Formula  Symmetry  Case  Theory  Remark  Result  experiment
ZrPtSe$_{2}$Te$_{2}$  P3m1  -  DFT-LDA  -  average DOS within approximately ±0.2 eV of the Fermi level 0.251 states/eV per atom  -
Cu$_{2}$Ga$_{3}$  P$\bar{3}$m1  -  DFT (PBEsol)  -  average DOS within approximately ±0.2 eV of the Fermi level 0.382 states/eV per atom  -
ReRhCoSi  F$\bar{4}$3m  using the MnRhCoSi cell parameters  DFT (PBEsol)  -  average DOS within approximately ±0.2 eV of the Fermi level 1.325 states/eV per atom; average electron speed at the Fermi level 2.277 10⁵ m/s; spin polarisation near the Fermi level -38.51 %; maximum local spin moment 0.940 Bohr magnetons  -
Co$_{2}$FeSi  Fm$\bar{3}$m  under biaxial strain of +0.75% in the (001) plane  WC  -  average DOS within approximately ±0.2 eV of the Fermi level 1.184 states/eV per atom; average electron speed at the Fermi level 2.106 10⁵ m/s; spin polarisation near the Fermi level -68.12 %; maximum local spin moment 2.732 Bohr magnetons  unstrained Co2FeSi (L2_1 full Heusler, Fm-3m): ordered moment = 2.6 μB (for Fe, 300 K, XMCD at L2)
Ca2IrPt3  R-3m  -  DFT (r2SCAN)  -  average DOS within approximately ±0.2 eV of the Fermi level 0.377 states/eV per atom  -
TaNbRu3  Cmcm  -  hybrid DFT (HSE06)  -  average DOS within approximately ±0.2 eV of the Fermi level 0.384 states/eV per atom  -
SrCaAl  P4/nmm  on the lattice of SrCaZn  hybrid DFT (HSE06)  -  average DOS within approximately ±0.2 eV of the Fermi level 0.680 states/eV per atom  -
Zr$_{2}$TiPd$_{2}$In$_{3}$  Amm2  -  hybrid DFT (HSE06)  doubtful: the cell isn't fully relaxed  average DOS within approximately ±0.2 eV of the Fermi level 0.409 states/eV per atom; spin polarisation near the Fermi level 1.73 %; maximum local spin moment 0.851 Bohr magnetons  -